Simulation summary

BaAg2P2 (I4/mmm, No. 139)
functional: r2SCAN meta-GGA
density of states at the Fermi level: 0.14 per eV per atom

KMnP (P4/nmm, No. 129)
functional: r²SCAN+rVV10
elastic modulus c11: 92.6 GPa
elastic modulus c12: 5.1 GPa
elastic modulus c13: 19.6 GPa
elastic modulus c33: 46.6 GPa
elastic modulus c44: 15.6 GPa
elastic modulus c66: 38.3 GPa

KCuZnF6 (Imma)
functional: HSE06 hybrid DFT
computed lowest direct bandgap: 2.71 eV

MgPt7Sb2 (I4/mmm)
functional: r2SCAN meta-GGA
reflectivity (450 nm): 61 %
reflectivity (550 nm): 63 %
reflectivity (633 nm): 66 %
reflectivity (650 nm): 66 %

Na2MnAlS4 (I-4)
functional: r2SCAN meta-GGA
n-type DOS effective mass: 9.9 m₀
NC (300 K): 7.8e+20 per cm³
splitting between the lowest CB and the next like-spin CB: 1.30 eV
hole effective mass mh*: 2.4 m₀
hole density-of-states effective mass: 2.6 m₀
300 K effective density of valence-band states NV: 1.1e+20 per cm³

TmPdGa (Pnma)
functional: r2SCAN meta-GGA
unscreened Drude ħω_p: 4.24 eV
minimum unscreened plasma energy over polarizations: 3.34 eV
position of the lowest plasmon resonance: 13.95 eV
−ε′/ε″ (633 nm): 0.42
solar-weighted absorptance of an optically thick sample: 38 %
T_vis of a 10 nm film: 35 %

Na3Nd(BO3)2 (P21/c, No. 14)
functional: r2SCAN meta-GGA
Nd 5d orbital occupancy per atom: 1.2
VBM-referenced center of mass of the occupied Nd 5d partial DOS: -2.77 eV
B 2p orbital occupancy per atom: 1.1
VBM-referenced center of mass of the occupied B 2p partial DOS: -3.92 eV
O 2p orbital occupancy per atom: 5.0
VBM-referenced center of mass of the occupied O 2p partial DOS: -2.23 eV

TbNiGe2 (Cmcm, No. 63)
functional: r2SCAN meta-GGA
volume per atom: 18 A^3/atom
measured: volume 17.06 Å³/atom (diffraction)

FrRbAg2Te2 (P-3m1, No. 164)
functional: r²SCAN+rVV10
volume per atom: 36 A^3/atom

KLaZrO4 (P-421m)
functional: r2SCAN meta-GGA
formation energy from the elements: -3.3 eV/atom

KSb (P21/c)
functional: r²SCAN+rVV10
electron band mass: 0.51 m₀

KSr2SbCl8 (P2/m, No. 10)
functional: HSE06 hybrid DFT
computed energy gap: 3.9 eV